Simulation summary

At the r2SCAN+rVV10 level, MoZrSe3Te [P3m1, trigonal] shows a volume of 24.0 Å³/atom.
When NbSe2 (P-6m2) is measured, the volume is 21.56 Å³/atom (diffraction). According to HSE06+D3(BJ), 1T-niobium diselenide [P-3m1, trigonal] has a volume of 19.9 Å³/atom.
At the HSEsol level, AlFeReCr [Pmmm, orthorhombic] shows a volume of 12.1 Å³/atom.
At the Stillinger-Weber (force field) level, Hg2Cd4S3TeSe2 [Cm, monoclinic] (-1.2% isotropic strain within the (001) plane) shows a volume of 26.8 Å³/atom.
According to SevenNet-l3i5 (machine-learned potential), Mo4WNb [Cmmm, orthorhombic] has a volume of 16.3 Å³/atom.
According to PET-OMAD-S (machine-learned potential), Nb4CN [I-4m2, tetragonal] has a volume of 13.7 Å³/atom.
According to MACE-MPA-0 (machine-learned potential), Fe3PbSb2 [P-6m2] has a volume of 19.2 Å³/atom.
At the LDA level, BeO2 (beryllium peroxide) [Pa-3, cubic] shows a volume of 6.3 Å³/atom.
At the SevenNet-l3i5 (machine-learned potential) level, LaHg3Al [I4mm] (-0.5% biaxial strain in the (001) plane) shows a volume of 25.0 Å³/atom.
At the vdW-DF2 level, PdMoW2 [P4/mmm, tetragonal] shows a volume of 16.9 Å³/atom.
According to revTPSS, NaCl-type hafnium carbide (uniaxial strain ε = +0.5% along [110]) has a volume of 12.4 Å³/atom.
According to r2SCAN+rVV10, V3N [P6322] has a volume of 11.3 Å³/atom.
At the LDA level, GeSi3 [Cm] shows a volume of 20.4 Å³/atom.
According to revTPSS, BaAl2S4 (barium thioaluminate) [I422, tetragonal] has a volume of 25.5 Å³/atom.
According to r2SCAN+D3(BJ), ZrHf2SSe5 [Cm, monoclinic] (+1% isotropic strain within the (001) plane) has a volume of 25.3 Å³/atom.
At the AM05 level, RhRuMoSi [I4/mmm, tetragonal] shows a volume of 13.2 Å³/atom.
At the PET-MAD-S 1.6 (machine-learned potential) level, ZrHf2N2 [R-3m, rhombohedral] shows a volume of 14.1 Å³/atom.
According to HISS, Hf4AuSiC2 [P-6m2] has a volume of 15.9 Å³/atom.
As measured, InAu2Hf (Fm-3m) has a volume of 17.28 Å³/atom (diffraction). At the WC level, Heusler InAu2Hf shows a volume of 18.9 Å³/atom.
According to LDA, SnPb5S5Se [P3m1, trigonal] (+1.2% isotropic strain within the (0001) plane) has a volume of 25.8 Å³/atom.
According to r2SCAN, GaAl4PN4 [P1] has a volume of 12.1 Å³/atom.
At the SevenNet-0 (machine-learned potential) level, AlCuZr [P-6m2, hexagonal] (remark: doubtful) shows a volume of 17.0 Å³/atom.
In experiments on CuInS2 (I-42d), the volume is 21.20 Å³/atom (diffraction). According to HSE06, CuAu-ordered copper indium sulfide has a volume of 21.5 Å³/atom.
Experimentally, TiO2 (I41/amd) has a volume of 11.37 Å³/atom (298 K, diffraction). At the GFN1-xTB (tight binding) level, anatase titanium dioxide [I41/amd, tetragonal] shows a volume of 10.2 Å³/atom.
According to HSE06, MgZn2CdS2Se2 [Pm] has a volume of 23.6 Å³/atom.
At the HSE06 level, CuGePS [R3m, rhombohedral] shows a volume of 18.9 Å³/atom.
At the r2SCAN+D3(BJ)-ATM level, ordered Cd0.25Hg0.75Te [R3m, rhombohedral] (at a pressure of 0.5 GPa) shows a volume of 34.5 Å³/atom.
According to r2SCAN+D3(BJ), In3AlO4Cl4 [Fmm2, orthorhombic] has a volume of 18.3 Å³/atom.
According to rMS-RPBEl, ZnNiY2 [P4/mmm, tetragonal] has a volume of 21.2 Å³/atom.
According to PBEsol, ThSrBr6 [R-3, rhombohedral] (+2% isotropic strain within the (0001) plane) has a volume of 37.4 Å³/atom.
At the TM level, Mg2AsH [R-3m] shows a volume of 21.5 Å³/atom.
According to MACE-MPA-0 (machine-learned potential), GaMg2KO4 [I-42m, tetragonal] has a volume of 13.6 Å³/atom.